## Ga5AlAs6 (space group P3m1)
PBEsol results
theoretical band gap: 0.54 eV

## Zn2Hg2S2TeSe (space group Pm), -1.5% isotropic strain within the (001) plane
PBE results
maximum distance from S to its first-shell neighbors: 2.612 Å
strain perpendicular to the (001) plane: 1.428 %

## SnS, freestanding sheet
PET-OMat-S (machine-learned potential) results
remark: without LO-TO splitting
ω_max(Γ): 294 cm-1

## GeSi7 (space group P-43m), +1% strain applied along the [111] axis
Tersoff (force field) results
E_strain: 1.051 meV/atom
uniaxial normal stress (compression negative): 1.665 GPa

## 1T'-TaTe2 (space group C2/m), -1.5% biaxial strain in the (001) plane
r2SCAN results
theoretical band gap: 0.00 eV
measured: unstrained TaTe2 (C2/m): band gap = 0 eV (metallic, no gap)

## Ru2CoNi (space group P3m1)
AM05 results
DOS within ~0.2 eV of EF: 1.214 states/eV per atom
average electron speed at the Fermi level: 3.054 10⁵ m/s
degree of spin polarisation around EF: -19.47 %
maximum local spin moment: 1.430 Bohr magnetons

## TaNi3Cu3Ga (space group Pmmm)
PBEsol results
volume: 12.0 A^3/atom

## SnTiO3 (space group Amm2)
PBEsol results
mh* (harmonic average over directions): 0.439 m_e

## Cu3AsS3 (space group R3c)
PBEsol results
volume: 17.0 A^3/atom

## NiCuAl (space group F-43m), in the PtCuAl lattice
LDA results
net magnetic moment μ: 0.00 μB/atom

## YLaAl2O6 (space group P-3m1)
LDA results
volume: 12.2 A^3/atom

## half-Heusler NbFeSb
WC results
lowest zone-centre optic mode frequency (negative when imaginary): 210.8 cm-1

## Ga2BAl3N6 (space group P31m), -1% isotropic strain within the (0001) plane
HSE06@PBE results
theoretical lowest direct band-gap energy E_dir: 4.905 eV

## Ba2SrTi3O9 (space group P4mm)
HSEsol results
theoretical lowest direct band-gap energy E_dir: 3.803 eV

## MgB2H8 (space group P42nm), +0.5% biaxial strain in the (100) plane
r2SCAN results
theoretical band gap: 5.84 eV

## NiGeAs (space group F-43m)
LDA results
volume: 15.4 A^3/atom